PBEsol predicts that Sn2Ge5Si in R3m has a V/N of 25 A^3/atom.
PBEsol gives PrPdSn in P-62m a V/N of 22 A^3/atom. In the lab, PrPdSn (Pnma) shows a volume of 23.26 Å³/atom (diffraction).
PBEsol gives FeIr₂Mg₃ in P4/mmm, No. 123 (remark: not the ground state) a V/N of 15 A^3/atom.
r2SCAN gives Ti₂RuAl₅ in Cmmm, No. 65 a V/N of 15 A^3/atom.
LDA predicts that CoCuSn₈ in C222, No. 21 has a V/N of 22 A^3/atom.
PBEsol gives Sn₄Si₃C in P3m1, No. 156 ((0001) plane strained biaxially by +2.25%) a V/N of 25 A^3/atom.
MACE-MPA-0 (machine-learned potential) gives Pd₃SnSe₅ in R3, No. 146 a V/N of 21 A^3/atom.
PET-OMat-S (machine-learned potential) predicts that SnSi₃ in Pmmn, No. 59 has a V/N of 24 A^3/atom.
HSE06 predicts that CsNa₂RhCl₆ in R3̄, No. 148 (6 GPa) has a V/N of 24 A^3/atom.
PBEsol predicts that FrCsTiCl₆ in F4̄3m, No. 216 (remark: doubtful: two programs disagree under PBEsol) has a V/N of 30 A^3/atom.
MEAM (force field) predicts that V₈Pd in I4/mmm, No. 139 (1.5 GPa) has a V/N of 14 A^3/atom.
r2SCAN+D3(BJ) gives TiP₂O₆F₂ in P3̄m1, No. 164 a V/N of 13 A^3/atom.
mBEEF predicts that MgBe3O4 in P63mc has a V/N of 8 A^3/atom.
PBEsol predicts that Ti4MgC2P in P-6m2 has a V/N of 14 A^3/atom.
HSE03 predicts that YPd in Cmcm, No. 63 (uniaxially strained by -1.2% along [010]) has a V/N of 22 A^3/atom.
AM05 gives ruthenium monoboride (RuB) in P6̄m2, No. 187 ((101̄0) plane strained biaxially by +2%) a V/N of 10 A^3/atom.
r2SCAN gives wurtzite BeTe in P63mc (+1.2% biaxial strain in the (0001) plane) a V/N of 23 A^3/atom.
PBEsol predicts that RbLiZrF6 in P312 has a V/N of 17 A^3/atom.
TM gives LaAlSeS in Pm a V/N of 23 A^3/atom.
PBEsol gives In₂Al₂AsSb₃ in P4̄m2, No. 115 a V/N of 30 A^3/atom.
Stillinger-Weber (force field) predicts that Hg₄SSeTe₂ in Amm2, No. 38 has a V/N of 30 A^3/atom.
PET-OMat-S+D3(BJ) (machine-learned potential) gives antiperovskite Mg₃NBi (15 GPa) a V/N of 15 A^3/atom.
LDA predicts that TiNbAl in P6₃/mmc, No. 194 has a V/N of 16 A^3/atom.
PBEsol predicts that Ti₂Nb₂Ru in R3̄m, No. 166 has a V/N of 16 A^3/atom.